VIr2NbO8 (space group Pm, No. 6) by PBEsol (remark: doubtful: the average over energy may be far from the value at the Fermi level itself, and can even change the other way) -> density of states within about 0.4 eV of the Fermi level 0.465 states/eV per atom
Pu2C3-type Lu2C3 by r2SCAN -> density of states within about 0.4 eV of the Fermi level 0.294 states/eV per atom
delta-AuSn (space group P63/mmc), -1% uniaxial strain along [1-100] by PBEsol -> density of states within about 0.2 eV of the Fermi level 0.322 states/eV per atom, mean Fermi velocity 11.32 10⁵ m/s, energy relative to the unstrained cell 0.275 meV/atom, uniaxial stress, positive in tension -0.420 GPa
Ta5Ni (space group Cmmm, No. 65), 7.5 GPa by PBEsol -> volume 16.0 Å³/atom
ScCu2InO4 (space group P-3m1, No. 164) by PBE (remark: doubtful) -> hole mass (harmonic mean over directions) 2.555 m_e
Li2Al4PtNi (space group R-3m) by PBE -> density 5.799 g/cm³, mean distance to the nearest neighbour 2.551 Å, lattice constant a 4.239 Å, lattice constant c 20.73 Å, mean distance from the Al site to its 8 nearest neighbours 2.596 Å
WMoS2Se2 (space group P3m1, No. 156) by SevenNet-l3i5+D3(BJ) (machine-learned potential) (remark: without LO-TO splitting) -> highest zone-center phonon 419 cm-1
Li2Pd3SC8 (space group R-3m, No. 166) by r2SCAN (remark: doubtful: it includes the strain energy of another functional's geometry) -> formation energy 1.52 eV/atom
delta-WC by PBEsol -> bulk modulus 410 GPa [observed: bulk modulus 384 GPa (multi-anvil XRD equation of state)]
Sn2SiGeO8 (space group Immm, No. 71) by MACE-MPA-0 (machine-learned potential) -> shear modulus (Hill average) 113.0 GPa, Young's modulus (Hill average) 286.3 GPa, Poisson's ratio (Hill average) 0.267, longitudinal speed of sound in a polycrystal 7.658 km/s, transverse speed of sound in a polycrystal 4.321 km/s, elastic Debye temperature 650.3 K
PbSiAs2 (space group R3m, No. 160), constrained to the PbSiSb2 lattice by PBEsol -> mean distance to the nearest neighbour 2.628 Å, mean distance from the As site to its first shell of neighbours 2.715 Å
Na2H3CO4F (space group P2_1/m, No. 11), +2% (010) biaxial strain by PBE+D3(BJ) -> electron effective mass 0.59 m_e
CdZnSn2O6 (space group R3, No. 146), -0.75% (10-10) biaxial strain by PBEsol -> lattice constant c 14.30 Å, density 7.016 g/cm³, mean distance to the nearest neighbour 2.059 Å, shortest distance from Cd to its first shell of neighbours 2.189 Å, longest distance from Cd to its first shell of neighbours 2.485 Å, strain normal to the (10-10) plane 0.704 %
GaP, -1% (110) biaxial strain by PW91 -> volume 20.9 Å³/atom [observed: unstrained GaP (F-43m): volume 20.24 Å³/atom (diffraction)]
LuTaO4 (space group Pc) by MACE-MPA-0 (machine-learned potential) -> volume 12.3 Å³/atom [observed: LuTaO4 (P2/c): volume 11.92 Å³/atom (diffraction)]
Li3Fe4SbO8 (space group C2/m, No. 12) by r2SCAN -> largest spin moment on one atom 3.620 μB
Ti2TaMoSi4 (space group Pmm2, No. 25), +1.5% biaxial strain in (001), no Poisson relaxation by PBE -> density of states within about 0.2 eV of the Fermi level 0.483 states/eV per atom
TiV2NbSi8 (space group Pmm2, No. 25) by r2SCAN -> density 4.711 g/cm³, mean distance to the nearest neighbour 2.475 Å, lattice constant a 3.462 Å, lattice constant b 3.556 Å, lattice constant c 13.38 Å, mean distance from the V site to its 10 nearest neighbours 2.589 Å
SiO2 (space group P6_222, No. 180), +1.2% (10-10) biaxial strain by WC (remark: doubtful: the result may have an error that comes from the set-up or the analysis) -> electron effective mass 1.35 m_e [observed: SiO2 (amorphous): electron mass 0.5 m_e (film, tunnelling effective mass, thermally grown thin oxide, Fowler-Nordheim tunnelling)]
W2MoReTe8 (space group Pm, No. 6), uniaxial strain ∥ [100]: +0.8% by PBE+D3(BJ) -> longest distance from W to its first shell of neighbours 2.857 Å, mean transverse strain -0.256 %
ZrN (space group Fm-3m, No. 225), constrained to the TiN lattice by LDA -> density of states within about 0.2 eV of the Fermi level 0.251 states/eV per atom, mean Fermi velocity 12.44 10⁵ m/s
Cs2SnPbI6 (space group P4/m, No. 83) by HSE06@PBE -> computed smallest direct gap 1.517 eV [observed: Cs2SnPbI6 (alloy, Pnma): band gap 1.35 eV (film, optical absorption onset)]
Al2AsSb (space group P-4m2, No. 115) by PBEsol -> formation energy -0.24 eV/atom
MoPd2NiGe2 (space group P-4m2, No. 115) by PBEsol -> formation energy -0.18 eV/atom
Al2NP (space group P3m1), at 1.5 GPa by PBEsol -> computed band gap 0.00 eV
Al3As2Sb (space group I-4m2, No. 119) by PBE -> lowest optical phonon at the zone centre (negative if imaginary) 72.75 cm⁻¹
hcp Au by PBE+D3 (remark: without LO-TO splitting) -> highest zone-center phonon 149 cm-1
Nb2W2Se5Te3 (space group Pm, No. 6) by PBE+D3(BJ) -> volume 22.1 Å³/atom
PtSb2 (space group P-3m1, No. 164) by LDA (remark: doubtful: it includes the strain energy of another functional's geometry) -> formation energy -0.26 eV/atom [observed: PtSb2 (Pa-3): formation enthalpy -161 kJ/mol, or -0.556 eV per atom (at 298 K, by direct synthesis calorimetry)]
B32 LiIn by PBE -> lowest optical phonon at the zone centre (negative if imaginary) 124.5 cm⁻¹
WMo3O12 (space group Pm, No. 6) by rVV10 -> formation energy -2.13 eV/atom
Cd2ZnS2Se (space group Imm2, No. 44), uniaxial strain ∥ [010]: -2.4% by PBEsol (remark: doubtful) -> mean electronic relative permittivity 6.797, long-wavelength refractive index (mean over directions) 2.607